DFT results

Compound, Space group, System, Theory, Remark, Result, measured
2H-WTe2, P63/mmc, "sheet, 1 layer", rev-vdW-DF2, -, energy of cleavage 0.37 J/m², -
sodium manganese(III) oxide, P-1, -, PBEsol, -, computed width of the largest electronic gap close to EF 1.298 eV; computed energy of the lowest unoccupied state relative to the highest occupied state 1.298 eV, -
niningerite (magnesium monosulfide), -, -, PBEsol, -, cell length a 5.178 Å, a = 5.19 Å (cF8)
hcp Ni, P63/mmc, -, PBEsol, -, volume 10.4 A^3/atom, Ni (Fm-3m): volume 10.94 Å³/atom (diffraction)
Ba2ZrSnO6, Fm-3m, "neutral Zr vacancy, supercell size: 40 atoms", r2SCAN, "doubtful: the moment doesn't fit the electron count, so bands are partly filled on this k-mesh", net spin magnetic moment per cell 3.649 Bohr magnetons; highest spin moment of any atom 0.347 Bohr magnetons, -
Li4Sr, P6_3/mmc, "neutral Sr vacancy, 30-atom supercell, Li-rich conditions", MACE-MPA-0 (machine-learned potential), -, E_f 1.35 eV, -
ordered Hf0.5Ti0.5SSe, P-3m1, "Sn substituting for Hf, 1 out of 4", PBE+D3(BJ), "doubtful: the average over energy may be far from the value at the Fermi level itself, and can even change the other way", density of states within about 0.4 eV of the Fermi energy 0.266 states/eV per atom, -
ordered Cs0.5Rb1.5LiInCl6, R3m, -, PBEsol+D3(BJ), doubtful: it includes the strain energy of another functional's geometry, formation energy referenced to the R-3m phases of Cs2LiInCl6 and Rb2LiInCl6 0.739 meV per atom, -